Computed values

Within r2SCAN+rVV10, BiPo5Te4 (R-3m) is found to have an average volume per atom of 34.6 Å3/atom.
Within r2SCAN+rVV10, Hg3MoO4 (#13) is found to have an average volume per atom of 17.2 Å3/atom.
Within optB86b-vdW, (SF3)(BF4) (trifluorosulfonium tetrafluoroborate) (#146) is found to have an average volume per atom of 16.8 Å3/atom. Measurements on (SF3)(BF4) (Pnma) find a volume of 13.77 Å³/atom (diffraction).
Within DFT-r2SCAN, YNiZnSi2 (#119) is found to have an average volume per atom of 15.7 Å3/atom.
Within DFT-r2SCAN, VO2 (vanadium(IV) oxide) (#87) is found to have an average volume per atom of 11.9 Å3/atom. In experiments on VO2 (P21/c), the volume is 9.84 Å³/atom (diffraction).
Within DFT-r2SCAN, HfTaCP (R3m) is found to have an average volume per atom of 14.2 Å3/atom.
HfP2S6 (#146) was studied in r2SCAN+rVV10, where its average volume per atom equals 23.2 Å3/atom.
Within r2SCAN+rVV10, ordered In0.5Ga0.5Se (#160) is found to have an average volume per atom of 26.8 Å3/atom.
HfTa7Ge8As7Se (#99) was studied in DFT-r2SCAN, where its average volume per atom equals 17.2 Å3/atom.
Ge2Ta2O9 (#167) was studied in DFT-r2SCAN, where its average volume per atom equals 10.7 Å3/atom.
Within DFT-HSE06, LiBiTe2 (#166) is found to have an average volume per atom of 29.3 Å3/atom.
Within r2SCAN+rVV10, CaIn2Se4 (#66) is found to have an average volume per atom of 27.3 Å3/atom.
W2O3(PO4)2 (#166) was studied in r2SCAN+U, where its average volume per atom equals 12.5 Å3/atom.
Within DFT-r2SCAN, KV4O10F (#8) is found to have an average volume per atom of 15.3 Å3/atom.
Within DFT-r2SCAN, Sm3O3(PO4) (#12) is found to have an average volume per atom of 14.7 Å3/atom.
Within DFT-r2SCAN, Mo8O15N (#1) is found to have an average volume per atom of 11.0 Å3/atom.
Within r2SCANh, T12-elemental silicon is found to have an average volume per atom of 20.8 Å3/atom. In the lab, Si (Fd-3m) shows a volume of 20.02 Å³/atom (diffraction).
C8H10BN (#4) was studied in r2SCAN+D4, where its average volume per atom equals 9.6 Å3/atom.
Within r2SCAN+U, KTlTi2V2O10 (#33) is found to have an average volume per atom of 15.1 Å3/atom.
Within rev-vdW-DF2, PbSe (lead monoselenide) (#166) is found to have an average volume per atom of 31.7 Å3/atom. In the lab, PbSe (Fm-3m) shows a volume of 28.67 Å³/atom (298 K, diffraction).
Li4Ca2LaTe2 (P4/nmm) (no spin) was studied in DFT-r2SCAN, where its average volume per atom equals 28.7 Å3/atom.
Within DFT-r2SCAN, Zr2SiSe (P63/mmc) is found to have an average volume per atom of 20.6 Å3/atom.
Na3Li(N3)4 (P422) was studied in DFT-r2SCAN, where its average volume per atom equals 12.0 Å3/atom.
TiNbRu2 (#123) was studied in DFT-r2SCAN, where its average volume per atom equals 15.0 Å3/atom.
Within DFT-r2SCAN, Mg2Pt3O8 (C2/m) is found to have an average volume per atom of 11.6 Å3/atom.
Within DFT-HSE06, Cs2I4O11 (#4) is found to have an average volume per atom of 19.7 Å3/atom. Experimentally, Cs2I4O11 (P21/c) has a volume of 19.29 Å³/atom (293 K, diffraction).
GeSi2Sb (R-3m) was studied in r2SCAN+D4, where its average volume per atom equals 24.9 Å3/atom.
Pt2ZrO6 (#136) was studied in DFT-r2SCAN, where its average volume per atom equals 11.6 Å3/atom.
Within DFT-r2SCAN, IrTeSe (#62) is found to have an average volume per atom of 22.6 Å3/atom.
ScAl5N5 (P3m1) was studied in DFT-r2SCAN, where its average volume per atom equals 11.8 Å3/atom.
Within r2SCAN+rVV10, ordered Hg0.5Zn0.5BeTe2 (#25) is found to have an average volume per atom of 26.7 Å3/atom.
HfVO3 (#63) was studied in r2SCAN+U, where its average volume per atom equals 11.3 Å3/atom.